Ta3GeSi5 [C2], neutral Si-on-Ta antisite (10-fold site), 27-atom cell / rev-vdW-DF2 / average DOS within approximately ±0.4 eV of the Fermi level: 0.323 states/eV per atom
Ca₂NCl [P3̄m1], (112̄0) surface, 7.2 Å thick film / HSE06@PBE / calculated minimum direct energy gap: 1.794 eV
PtWTa₂Si₂Ge₂ [Pm] / revPBE (remark: doubtful: it includes the strain energy of another functional's geometry) / ΔE_mix vs. Pm Ta₂WPtSi₄ and Pm Ta₂WPtGe₄: 18.59 meV/atom
Cd₃MgSe₂Te₂ [P3m1] / PBEsol / hole effective mass (harmonic mean over directions): 0.177 mₑ
ZrSiSe [P4/nmm] / LAK / calculated VBM–CBM gap: 0.00 eV
CrNbGe [P6̄2m], (101̄0) surface, 17.4 Å thick film / r2SCAN (remark: doubtful) / electron work function: 4.30 eV
Rh₂LiSi₂ [P4/mbm] / r2SCAN / cell length a: 6.989 angstrom / unit-cell edge length c: 2.738 angstrom; vs experiment: a = 6.981, c = 2.746 Å (X-ray diffraction)
GeSiN₂O [P2₁], (0 0 1) surface, 4.8 Å thick film / PBEsol / surface energy per unit area: 1.55 J/m2